1. willemite-II Si<sub>3</sub>N<sub>4</sub>, uniaxially strained by -2% along [111]: GFN1-xTB (tight binding) volume 10 Å³/atom [experiment: unstrained Si3N4 (P63/m): volume 10.39 Å³/atom (150 K, diffraction)]